| Crystal | Symmetry | Case | Method | Remark | Work function [eV] | experiment |
|---|---|---|---|---|---|---|
| AuGa | - | (001) film, about 13 Å thick, with Sn for the outermost Ga | PW91 | doubtful | 4.3 | - |
| L12 MnPt3 | Pm-3m | (111) surface, 4.5 Å film | PBEsol | - | 5.3 | - |
| CoNiGeSi | Pmc2<sub>1</sub>, No. 26 | (010) face, 17.3 Å thick film | PBEsol | - | 4.4 | - |
| LaPtGe | I4<sub>1</sub>md, No. 109 | (110) face, 4.5 Å thick film | PBEsol | - | 3.0 | - |
| TiTaRu<sub>2</sub> | P4/mmm, No. 123 | (110) face, 8.7 Å thick film | PBEsol | - | 4.6 | - |
| RuNi<sub>3</sub> | Pmmn, No. 59 | (100) face, 6.2 Å thick film | PBEsol | - | 5.2 | - |
| FeB-type hafnium monosilicide | - | (010) face, 3.8 Å thick film | rev-vdW-DF2 | doubtful | 4.4 | - |
| PtNiGeSi | P2<sub>1</sub>/m, No. 11 | (010) face, 5.4 Å thick film | PBE | - | 4.7 | - |
| Ag<sub>2</sub>CuAl<sub>2</sub> | - | film with its surfaces parallel to the (001) planes, thickness ≈ 9 Å, indexed as {110} in the underlying tetragonal cell, Au substituted for the outermost Ag | PBE | - | 4.5 | - |
| MoRuP | P-62m, No. 189 | (10-10) face, 15.7 Å thick film | PBE | - | 4.1 | - |
| Ti<sub>4</sub>VN<sub>5</sub> | Immm, No. 71 | (001) face, 22.2 Å thick film | PBEsol | - | 3.3 | - |
| Bi<sub>3</sub>Sb | Cm, No. 8 | (010) face, 6.8 Å thick film | PBE | - | 4.0 | - |
| TiPdSi2 | Pmc21 | (010) surface, 14.3 Å film | PBEsol | - | 4.7 | - |
| NaCl-type lanthanum phosphide | - | (001) face, 12.0 Å thick film | PBEsol | - | 3.7 | - |
| rhodium (Rh) | - | (311) face, 6.8 Å thick film | r2SCAN+rVV10 | - | 4.8 | Rh (Fm-3m): work function 4.65 eV (mean of literature values, surface cleanliness less certain) |
| TiNbSi<sub>4</sub> | F222, No. 22 | (110) face, 6.2 Å thick film | PBE | - | 4.0 | - |
| CoNiSi<sub>4</sub> | P4/mmm, No. 123 | (101) face, 9.2 Å thick film | PBEsol | - | 5.1 | - |
| NbPt<sub>2</sub> | Immm, No. 71 | (010) face, 5.9 Å thick film | PBEsol | - | 4.6 | - |
| PdSeS | Pca2<sub>1</sub>, No. 29 | (100) face, 8.7 Å thick film | PBE | - | 4.7 | - |
| pyrite-type nickel diphosphide | - | (001) face, 10.8 Å thick film | r2SCAN | - | 4.9 | - |
| delafossite CuInO2 | R-3m | (10-10) surface, 6.8 Å film | r2SCAN | - | 5.8 | - |
| rhombohedral graphite (carbon) | R-3m, No. 166 | 2D form, 2 layers thick | rev-vdW-DF2 | doubtful | 4.4 | C (graphene monolayer, P63/mmc): work function 4.47 eV (monolayer, UPS) |
| L10 AuCu | P4/mmm | (110) surface, 4.0 Å film | WC | - | 5.1 | - |
| GaAl4Sb5 | R3m | (11-20) surface, 6.5 Å film | LDA | doubtful | 4.9 | - |